DFT results

NaSrInF₆ (P312, #149) (at 2.5 GPa) was studied in MACE-MPA-0 (machine-learned potential), where its volume equals 16.0 Å³/atom.
Within r²SCAN, Ti₂RuMoN₂ (Imm2, #44) is found to have an electron-phonon coupling constant λ of 0.377 and an electrons' mean free path at 300 K of 4.704 nm.
Within LDA, beryllium oxide (Pm3̄n, #223) is found to have a shear modulus (Hill average) of 94.16 GPa, a Young's modulus (Hill average) of 241.5 GPa, an elastic constant C11 of 408.8 GPa, an elastic constant C12 of 72.98 GPa and an elastic constant C44 of 62.61 GPa. Measurements on BeO (P63mc) find a shear modulus of 165 GPa (polycrystal, 293 K). Measurements on BeO (phase not stated) find a Young's modulus of 345 GPa (substrate ceramic with traces of glass).
CsNa2RhCl6 (R-3) was studied in MACE-MPA-0 (machine-learned potential), where its energy of formation equals -1.50 eV/atom.
Within GGA-PBEsol, TaTi₂Fe₃Co₃Si₃ (Imm2, #44) is found to have an energy of formation of -0.65 eV/atom.
YPdIn (P6̄2m, #189) was studied in r²SCAN, where its volume equals 21.8 Å³/atom.
BaSr₂I₆ (R3̄m, #166) was studied in rVV10, where its lowest optical phonon at the zone centre (negative if imaginary) equals 17.49 cm⁻¹.
tetragonal WO3 (P4/ncc) (+2% biaxial strain in the (001) plane) was studied in HISS, where its theoretical band gap equals 2.34 eV. As measured, WO3 (P21/c) has a band gap of 2.6 eV (n-type).
Within rev-vdW-DF2, Pt₃Zn (Cmmm, #65) is found to have a volume of 15.0 Å³/atom. As measured, Pt3Zn (Pm-3m) has a volume of 14.75 Å³/atom (diffraction).
Pb₃S₂Se (C2/c, #15) was studied in r²SCAN, where its energy of formation equals -0.68 eV/atom.
SnHfSSe₃ (P3m1, #156) was studied in r2SCAN+D3(BJ), where its energy of formation equals -1.03 eV/atom.
Within GGA-PBEsol, Gd2Ni2Si5Ge (Amm2) is found to have a lowest optical phonon at the zone centre (negative if imaginary) of 84.56 cm⁻¹.